First-principles data

vdW-DF-C09 predicts that AsBaClMn (space group #8) (+3.6% biaxial strain in the (001) plane) has a magnetic moment per atom of 0.00 μB/atom.
When BiFeO3 (perovskite) is measured, the saturation moment per atom is 0.01 μB (in a saturating field, 5 K, weak ferromagnetism of canted antiferromagnet, epitaxial film, SQUID magnetometry). PBE gives cubic BiFeO3 a magnetic moment per atom of 0.58 μB/atom.
PBEsol gives Cu3NbTi (space group #107) (+2.25% shear strain between [110] and [001]) a magnetic moment per atom of 0.04 μB/atom.
PBEsol predicts that CoFe6Pt (space group #123) (+3% biaxial strain in the (001) plane, other dimensions held) has a magnetic moment per atom of 2.30 μB/atom.
vdW-DF-cx predicts that Co3Ru (space group #166) has a magnetic moment per atom of 1.00 μB/atom.
PBE gives AlCoGaPd (space group #99) a magnetic moment per atom of 0.12 μB/atom.
PBEsol predicts that AsBrV (space group #65) (at 3 GPa) has a magnetic moment per atom of 0.00 μB/atom.
PBE+U predicts that FLi2NiO2 (space group #12) has a magnetic moment per atom of 0.17 μB/atom.
r2SCAN predicts that O3RuV (space group #161) has a magnetic moment per atom of 0.20 μB/atom.
When unstrained Ni (Fm-3m) is measured, the saturation moment per atom is 0.6043 μB. r2SCAN gives fcc Ni (-2.25% uniaxial strain along [110], other dimensions held) a magnetic moment per atom of 0.69 μB/atom.
PBE+U predicts that CrNaO2 (space group #12) (+3% biaxial strain in the (001) plane) has a magnetic moment per atom of 0.00 μB/atom.
r²SCAN+rVV10 predicts that CdCu2O4Pb (space group #99) has a magnetic moment per atom of 0.03 μB/atom.
PBE predicts that BCCrLa (space group #76) has a magnetic moment per atom of 0.52 μB/atom.
In the lab, ZnCr2S4 (Fd-3m) shows a saturation moment per atom of 0.8571 μB (single crystal, in a saturating field, 1.5 K, pulsed-field magnetisation). PBE predicts that spinel ZnCr2S4 (space group Fd-3m) (spins alternating (001) planes) has a magnetic moment per atom of 0.00 μB/atom.
In experiments on unstrained Fe0.5Ni0.5 (alloy, Fm-3m), the saturation moment per atom is 1.69 μB (experimental value quoted from Swartzendruber et al.). PBE gives FeNi (space group #8) (+2% biaxial strain in the (001) plane, other dimensions held) a magnetic moment per atom of 1.66 μB/atom.
r2SCAN gives GdYN2 (space group P-6m2) (at 10 GPa) a magnetic moment per atom of 1.75 μB/atom.